## lithium zinc silicide Li<sub>2</sub>ZnSi in F-43m
DFT-PBEsol results
cell volume per atom: 13.3 Å³ per atom
experimental value: Li2ZnSi (P-3m1): volume = 16.06 Å³/atom (diffraction)